{"formula": "monoclinic CaSi2O5", "sg": "No. 15", "case": "on the lattice of CaGe2O5", "xc": "AM05", "calculated direct gap E_g,dir [eV]": 4.037}
{"formula": "tetragonal Ti2PtAg", "sg": "No. 123", "xc": "PBEsol", "Debye characteristic temperature from elastic data [K]": 317.6}
{"formula": "monoclinic Cu10SnGe", "sg": "No. 12", "case": "at 1.5 GPa", "xc": "PBEsol", "lowest optical phonon frequency at Γ (imaginary shown as negative) [cm⁻¹]": 72.16}
{"formula": "zinc-blende aluminum antimonide", "case": "+0.75% biaxial strain in the (110) plane", "xc": "GLLB-SC", "calculated direct gap E_g,dir [eV]": 2.454, "observed": "unstrained AlSb (zincblende, F-43m): smallest direct gap 2.3 eV (0 K, at zone centre)"}
{"formula": "orthorhombic MgTaAu2", "sg": "No. 47", "xc": "PET-MAD-S 1.6 (machine-learned potential)", "G_VRH [GPa]": 53.34, "Young's modulus E in the Hill approximation [GPa]": 140.2, "Voigt-Reuss-Hill Poisson ratio ν_VRH": 0.315, "isotropic aggregate V_P [km s⁻¹]": 3.695, "transverse acoustic velocity v_T in polycrystalline form [km s⁻¹]": 1.921, "Debye characteristic temperature from elastic data [K]": 247.9}
{"formula": "orthorhombic Mg2ZnO3", "sg": "No. 71", "xc": "r2SCAN", "volume per atom [A^3/atom]": 9.4}
{"formula": "IrCu8", "sg": "I4/mmm", "xc": "PET-OMat-S (machine-learned potential)", "remark": "without LO-TO splitting", "highest phonon wavenumber at q = 0 (without LO–TO splitting) [cm⁻¹]": 230}
{"formula": "rhombohedral Ge5SSe3Te", "sg": "No. 160", "xc": "LDA", "calculated direct gap E_g,dir [eV]": 0.353}
{"formula": "orthorhombic CsTlInNbTe4", "sg": "No. 23", "xc": "HSE06", "calculated bandgap energy [eV]": 1.77}
{"formula": "SrMgCu2Si2", "sg": "P-3m1", "xc": "HSEsol", "lowest optical phonon frequency at Γ (imaginary shown as negative) [cm⁻¹]": 99.00}
{"formula": "orthorhombic ZrTi3Pd2", "sg": "No. 38", "xc": "RPA@r2SCAN", "formation enthalpy [eV per atom]": -0.45}
{"formula": "Sr2SbBr", "sg": "P4/mmm", "xc": "SOGGA", "lowest optical phonon frequency at Γ (imaginary shown as negative) [cm⁻¹]": 44.38}
{"formula": "tetragonal Pd2Cu", "sg": "No. 139", "case": "on the lattice of Au2Cu", "xc": "MACE-MPA-0 (machine-learned potential)", "lowest optical phonon frequency at Γ (imaginary shown as negative) [cm⁻¹]": 88.29}
{"formula": "tetragonal Be4CdTe5", "sg": "No. 119", "case": "+1.6% uniaxial strain along [001]", "xc": "LDA", "energy relative to the unstrained structure [meV atom⁻¹]": 1.292, "axial stress under uniaxial loading (tensile positive) [GPa]": 1.111}
{"formula": "tetragonal Cu2AlInSe4", "sg": "No. 82", "xc": "r2SCAN", "G_VRH [GPa]": 26.71, "Young's modulus E in the Hill approximation [GPa]": 70.64, "maximum phonon frequency at Γ (simulation cell) [cm⁻¹]": 344.9, "mixing energy relative to CuInSe2 and CuAlSe2 in the I-42d structure [meV atom⁻¹]": 4.009, "Voigt-Reuss-Hill Poisson ratio ν_VRH": 0.322, "isotropic aggregate V_P [km s⁻¹]": 4.398}
{"formula": "Ir2CuNi", "sg": "I-4m2", "xc": "r2SCAN", "ρ [g/cm³]": 16.62, "⟨d_NN⟩ [angstrom]": 2.604, "length of lattice vector a [angstrom]": 3.683, "lattice parameter c [angstrom]": 7.465, "mean distance d_avg of the 12 nearest atoms from the Cu site [angstrom]": 2.616}
{"formula": "Na2InGaH4", "sg": "Amm2", "case": "+2.4% uniaxial strain along [001], other dimensions held", "xc": "LAK", "calculated bandgap energy [eV]": 1.14}
{"formula": "MgSe", "sg": "P42/mnm", "xc": "r2SCAN", "length of lattice vector a [angstrom]": 7.165, "lattice parameter c [angstrom]": 4.271, "ρ [g/cm³]": 3.129, "⟨d_NN⟩ [angstrom]": 2.555, "observed": "MgSe (phase not stated): density 4.21 g/cm³"}
{"formula": "tetragonal Rb2HfBr6", "sg": "No. 87", "xc": "GW (G0W0@HSE06)", "calculated direct gap E_g,dir [eV]": 5.843}
{"formula": "cubic ZrAgZn2", "sg": "No. 216", "xc": "r2SCAN", "volume per atom [A^3/atom]": 16.8}
{"formula": "AgAlSeS", "sg": "I212121", "xc": "PBEsol", "calculated bandgap energy [eV]": 1.48}
{"formula": "rhombohedral BaBi2S4", "sg": "No. 166", "xc": "LDA", "calculated direct gap E_g,dir [eV]": 0.844}
{"formula": "monoclinic TaW2S4", "sg": "No. 12", "xc": "PET-OMat-S (machine-learned potential)", "formation enthalpy [eV per atom]": -0.56}
{"formula": "InAlSb2", "sg": "R3m", "case": "-0.75% biaxial strain in the (0001) plane", "xc": "r2SCAN", "energy relative to the unstrained structure [meV atom⁻¹]": 1.217, "⟨σ_∥⟩ (tension positive) [GPa]": -0.823}
{"formula": "monoclinic Ca2VN3", "sg": "No. 15", "xc": "HSEsol", "calculated direct gap E_g,dir [eV]": 1.829}
{"formula": "rhombohedral MgCd3S2Se2", "sg": "No. 160", "case": "+1% biaxial strain in the (0001) plane", "xc": "DSH", "calculated direct gap E_g,dir [eV]": 1.599}
{"formula": "hexagonal Zr4CdSiC2", "sg": "No. 187", "xc": "PBEsol", "remark": "without LO-TO splitting", "highest phonon wavenumber at q = 0 (without LO–TO splitting) [cm⁻¹]": 571}
{"formula": "tetragonal BaEu4Ca", "sg": "No. 123", "xc": "PBEsol", "formation enthalpy [eV per atom]": 0.02}
{"formula": "B2AsSb", "sg": "R3m", "case": "+1.5% uniaxial strain along [1-100]", "xc": "PET-MAD-S 1.6 (machine-learned potential)", "energy relative to the unstrained structure [meV atom⁻¹]": 2.217, "axial stress under uniaxial loading (tensile positive) [GPa]": 3.182}
{"formula": "cubic spinel cadmium indate", "case": "+0.5% uniaxial strain along [001]", "xc": "r2SCAN+D4", "volume per atom [A^3/atom]": 13.8, "observed": "unstrained CdIn2O4 (Fd-3m): volume 13.75 Å³/atom (diffraction)"}
{"formula": "monoclinic Ag2Al2TeSe3", "sg": "No. 6", "xc": "r2SCAN", "calculated bandgap energy [eV]": 0.33}
{"formula": "monoclinic Y3LuB4", "sg": "No. 8", "xc": "HSE06", "volume per atom [A^3/atom]": 18.0}